Task: estimate the PBE+D3(BJ) result for RbCOF3 in P21/c.
Answer: computed direct band gap 6.416 eV

Task: estimate the PET-MAD-S 1.6 (machine-learned potential) result for trigonal In3AgNi in #156.
Answer: cell volume per atom 20 A^3/atom

Q: What does revTPSS give for rhombohedral Ge2ZrSnO6 in #160?
A: The reciprocal of the direction-averaged inverse hole effective mass is 2.016 m_0.

Task: estimate the MACE-MPA-0 (machine-learned potential) result for orthorhombic Pb8CdAu in #21.
Answer: cell volume per atom 31 A^3/atom

Task: estimate the PBE+U result for monoclinic CuMn2Sr2O5 in #12.
Answer: cell volume per atom 14 A^3/atom

Q: What does HSEsol give for trigonal ordered Sc0.5Al0.5N in #156 (uniaxially strained by -2.4% along [11-20])?
A: The computed E_gap is 4.4 eV.

Q: What does LDA give for an atomically thin sheet of AlSe?
A: The E_vac − E_CBM is 4.1 eV.

Q: What does HSE06 give for monoclinic In3TeSeS in #8 (-1% (100) biaxial strain) (remark: doubtful: the step to a band edge, which was taken from another method's bands, may not hold here)?
A: The computed direct band gap is 0.962 eV.

Q: What does PBE give for L10 IrMn in P4/mmm?
A: The cell length a is 2.710 Å, the c lattice constant is 3.610 Å, the ρ_calc is 15.48 g/cm³ and the avg. NN distance rNN is 2.632 Å.
Experimentally, it has a = 2.726, c = 3.643 Å (diffraction).

Q: What does TPSS give for rhombohedral Lu2Te3 in #167 (remark: doubtful: the result may have an error that comes from the set-up or the analysis)?
A: The cell volume per atom is 31 A^3/atom.

Q: What does PBE give for tetragonal Al2ScLuO6 in #123?
A: The cell volume per atom is 10 A^3/atom.

Task: estimate the LDA result for rhombohedral MoHfLi2O6 in #148.
Answer: lowest optical phonon frequency at Γ (imaginary shown as negative) 110.4 1/cm and relative permittivity εr (electronic contribution, averaged over directions) 6.190

Task: estimate the rSCAN result for an atomically thin sheet of C (ε_biax = +3% in plane) (remark: doubtful).
Answer: vacuum work function 4.6 eV

Task: estimate the r2SCAN+rVV10 result for monoclinic VTi2ZrO8 in #8.
Answer: largest local spin magnetic moment μ_spin 0.982 μB

Q: What does rev-vdW-DF2 give for trigonal ordered W0.5Mo0.5S2 in #164 (remark: doubtful)?
A: The reciprocal of the direction-averaged inverse hole effective mass is 0.783 m_0.

Task: estimate the PBE result for Cu3Au-type Ir3Zr (+0.5% (001) biaxial strain).
Answer: near-Fermi-level density of states (DOS, window half-width ≈ 0.2 eV) 0.714 states/eV per atom, mean Fermi speed 4.965 10⁵ m/s, strain-induced change in total energy 0.946 meV per atom and mean biaxial stress (tension positive) 1.939 GPa

Task: estimate the CHGNet 0.3.0 (machine-learned potential) result for orthorhombic Ti2PbCaO6 in #25 (uniaxially strained by -0.75% along [010]) (remark: doubtful: it relaxed to a cell whose proportions differ from the given one's by over 8%).
Answer: strain-induced change in total energy 0.214 meV per atom and uniaxial stress σ (positive in tension) -0.580 GPa

Task: estimate the r2SCAN result for orthorhombic ordered PbS0.5Se0.25Te0.25 in #25 (at a pressure of 2 GPa).
Answer: computed direct band gap 0.596 eV

Task: estimate the r2SCAN result for a sheet of WTe2 (-1.5% biaxial strain in its plane).
Answer: near-Fermi-level density of states (DOS, window half-width ≈ 0.2 eV) 0.133 states/eV per atom, strain-induced change in total energy 7.513 meV per atom and mean in-plane 2D stress (positive = tensile) -2.241 N/m

Q: What does PET-OMat-S+D3(BJ) (machine-learned potential) give for CdCl2 in R-3m (-0.75% biaxial strain in the (0001) plane)?
A: The cell volume per atom is 25 A^3/atom.
Measurements on unstrained CdCl2 (R-3m) find a volume of 24.94 Å³/atom (diffraction).

Task: estimate the WC result for Ga2AsP in P3m1.
Answer: computed E_gap 0.9 eV
In the lab, Ga2AsP (alloy, F-43m) shows a band gap of 2.0 eV (300 K).

Q: What does RPBE give for MoSi2-type CuHf2 in #139 (uniaxially strained by -1.2% along [001])?
A: The near-Fermi-level density of states (DOS, window half-width ≈ 0.2 eV) is 0.501 states/eV per atom and the mean Fermi speed is 4.009 10⁵ m/s.

Q: What does AM05 give for tetragonal CuAuCl2 in #123 (using the AgCuCl2 cell parameters)?
A: The mean Fermi speed is 3.566 10⁵ m/s.

Task: estimate the PBE result for rhombohedral CaSrNCl in #160 (+2.4% (0001) biaxial strain).
Answer: cell length a 3.874 Å, c lattice constant 20.40 Å, ρ_calc 3.328 g/cm³, avg. NN distance rNN 2.678 Å, minimum distance from N to its nearest neighbors 2.534 Å and maximum first-shell N–neighbour separation r_max 2.616 Å